## cubic Mg1 Pd2 Zn1 in Pm-3m
r2SCAN+SOC results
enthalpy of formation: -0.66 eV/atom

## Sr in Im-3m, +0.75% biaxial strain in the (111) plane
LDA results
volume: 48.3 A^3/atom
lab value: unstrained Sr (Fm-3m): volume = 56.32 Å³/atom (diffraction)

## trigonal S4 Se2 V1 W2 in P3m1, ferromagnetic configuration
LDA results
calculated E_g: 0.00 eV

## CuInSi2O6 in R3
r2SCAN results
enthalpy of formation: -2.19 eV/atom

## monoclinic Au8 In1 Sn2 in C2/m, ε_biax = -2.25% in the (001) plane
HISS results
density of states within about 0.4 eV of the Fermi energy: 0.272 states/eV per atom

## rhombohedral Nb4 Ta3 in R3m
SevenNet-0 (machine-learned potential) results
enthalpy of formation: -0.01 eV/atom

## D03 Mn₃Si
PBEsol results
remark: doubtful
density of states within about 0.2 eV of the Fermi energy: 0.975 states/eV per atom
average Fermi velocity: 1.823 10⁵ m/s
spin polarisation near the Fermi level: 74.69 %
largest local magnetic moment (spin contribution): 2.190 μB
lab value: ordered moment = 1.7 μB (DO3, for Mn, B site, neutron diffraction)

## AlB2-type CrB₂ in P6/mmm
PBEsol results
bulk modulus: 261 GPa
lab value: bulk modulus = 230 GPa (powder, high-pressure X-ray diffraction)

## orthorhombic Mg2 Ni1 O3 in Immm
PBEsol+DMFT results
largest persistent d-electron local moment in the paramagnet: 1.881 μB
highest instantaneous on-site magnetic moment of the d electrons: 1.911 μB

## triclinic Br3 Cd1 H3 S1 in P1
PET-MAD-S 1.6+D3(BJ) (machine-learned potential) results
isotropic shear modulus μ (Hill approximation): 5.45 GPa
Young's modulus (Voigt–Reuss–Hill average): 14.35 GPa
Poisson's ratio (Voigt–Reuss–Hill average): 0.317

## orthorhombic Ba1 Fe1 La1 Mg2 in Imma, Imma ordered phase
SCAN+rVV10 results
remark: doubtful: it includes the strain energy of another functional's geometry
energy relative to the ordered P4/mmm structure: 46.83 meV/atom

## orthorhombic Co3 Fe3 Ni2 in Fmmm
r2SCAN results
remark: doubtful: it relaxed to a cell whose proportions differ from the given one's by over 8%
enthalpy of formation: -0.08 eV/atom

## Fe3Pt2Pd in Imma, spins ferromagnetic
BEEF-vdW results
net magnetization: 1.66 Bohr magnetons per atom

## Hf3IrPdIn3 in P-6, +2% biaxial strain in the (11-20) plane, other dimensions held
r2SCAN results
density of states within about 0.2 eV of the Fermi energy: 0.368 states/eV per atom
mean in-plane normal stress in the tension-positive convention: 5.074 GPa

## orthorhombic Al3 As4 B2 Sb1 in Imm2
PBEsol results
softest optical mode frequency at q = 0 (negative if unstable): 50.37 cm⁻¹

## MgV5O12 in C2, +1% uniaxial strain along [100]
r2SCAN+rVV10 results
largest local magnetic moment (spin contribution): 2.028 μB